Simulation summary

InGaAsSb [P3m1]
functional: PBEsol+D3(BJ)
average DOS within approximately ±0.2 eV of the Fermi level: 0.111 states/eV per atom

Ba2LaNbO6 [C2/m]
functional: DFT-r2SCAN
volume per atom: 16 Å3/atom
measured: volume 16.10 Å³/atom (diffraction)

w-BN [P63mc], +1% uniaxial strain along [0001]
functional: DFT-PBEsol
volume per atom: 6 Å3/atom
measured: unstrained BN (F-43m): volume 5.91 Å³/atom (diffraction)

AlBN2 [Pmmn], P = 2 GPa
functional: PBE0@PBE
calculated band-gap energy: 5.3 eV

AlGaInS6Sc [R3]
functional: WC
volume per atom: 20 Å3/atom

TiMo2Ni9 [R3m]
functional: EAM (force field)
volume per atom: 12 Å3/atom

CCa2O6Si [R32]
functional: DFT-PBE
length of lattice vector a: 5.264 Å
lattice parameter c: 16.98 Å
mass density: 2.644 g/cm^3
⟨d_NN⟩: 1.622 Å

WMoS4 [P-6m2], +1.5% biaxial strain in the (0001) plane, other dimensions held
functional: MACE-MPA-0+D3(BJ) (machine-learned potential)
elastic strain energy: 8.344 meV/atom
average in-plane stress (tensile positive): 4.791 GPa

InN3ScY [Pm]
functional: DFT-r2SCAN
ΔE_f: -1.3 eV per atom

Al5InN6 [C2/m]
functional: DFT (LDA)
volume per atom: 9 Å3/atom

Ge4SSe3 [Pm]
functional: GLLB-SC
directionally averaged hole effective mass (harmonic mean): 0.642 m₀

BiRbSe2 [R-3m]
functional: DFT-PBE
mass density: 5.673 g/cm^3
⟨d_NN⟩: 3.118 Å
length of lattice vector a: 4.357 Å
lattice parameter c: 24.16 Å
average distance from the Se site to its 3 nearest neighbors: 3.001 Å

yttrium orthoaluminate [R-3]
functional: mBJ
remark: doubtful
directionally averaged hole effective mass (harmonic mean): 1.944 m₀

C5Mo2TaW2 [P3m1]
functional: DFT-PBE
length of lattice vector a: 2.941 Å
lattice parameter c: 14.25 Å
mass density: 12.46 g/cm^3
⟨d_NN⟩: 2.201 Å
distance from molybdenum to the closest atom in its first coordination shell: 2.178 Å
maximum distance from Mo to its first-shell neighbors: 2.216 Å

Mo4S3Se4Te [Cm]
functional: PBE+D3(BJ)
directionally averaged hole effective mass (harmonic mean): 0.992 m₀

MgGdCo4 [F-43m]
functional: DFT-PBEsol
remark: not the ground state
spin polarisation of the electronic states near the Fermi level: -67.96 %
maximum site-projected spin moment: 6.670 Bohr magnetons

ytterbium monoselenide [Fm-3m], lattice fixed to that of YbS
functional: DFT-PBE
average electronic part of the relative permittivity: 6.358
n_∞ (orientational average): 2.522
Δn (n_e − n_o): 0.000

Be3MgO4 [I-42m]
functional: r2SCAN+D3(BJ)
calculated band-gap energy: 6.7 eV

HgSeSnTe [Pmm2], +1.5% [010] uniaxial strain
functional: LDA (VWN)
average DOS within approximately ±0.2 eV of the Fermi level: 0.215 states/eV per atom
mean Fermi velocity ⟨v_F⟩: 6.486 10⁵ m/s

rock-salt SnS [Fm-3m]
functional: AM05
bulk modulus B_0: 60 GPa
measured: SnS (Pnma): bulk modulus 36.6 GPa (synchrotron powder XRD under pressure)

Ga4SSe2Te [P3m1]
functional: PBE+D3(BJ)
⟨d_NN⟩: 2.474 Å
length of lattice vector a: 3.821 Å
lattice parameter c: 15.91 Å
average distance from the Ga site to its 4 nearest neighbors: 2.492 Å

HfTiO4 [P-4m2], at 3 GPa
functional: DFT (LDA)
volume per atom: 10 Å3/atom

NbS4Ta [P-6m2], (0001) plane strained biaxially by +1.6%
functional: DFT (LDA)
average DOS within approximately ±0.2 eV of the Fermi level: 0.906 states/eV per atom

B4NPAs2 [P-42m]
functional: DFT-r2SCAN
electron band mass: 0.32 m₀